r2SCAN run on InGaPAs [Cm, no. 8] finished: heat of formation = -0.42 eV atom⁻¹
r2SCAN run on KAgGeF6 [F-43m, no. 216] finished: heat of formation = -2.49 eV atom⁻¹
PBEsol run on Al4AsSb3 [I-42m] finished: heat of formation = -0.18 eV atom⁻¹
PBEsol run on copper zinc tin sulfide [I-42m, no. 121] finished: heat of formation = -0.50 eV atom⁻¹ [lab value: Cu2ZnSnS4 (I-4): formation enthalpy -467.6 kJ/mol]
PBE+U run on Na2MnNb2O7 [Cmcm, no. 63] finished: heat of formation = -2.60 eV atom⁻¹
rSCAN run on wurtzite SiGe [P63mc] finished: heat of formation = 0.04 eV atom⁻¹
rSCAN run on MnNiZnSn [P4mm, no. 99] (remark: doubtful: it includes the strain energy of another functional's geometry) finished: heat of formation = -0.02 eV atom⁻¹
SevenNet-0 (machine-learned potential) run on CuIn2 [R3m, no. 160] finished: heat of formation = 0.09 eV atom⁻¹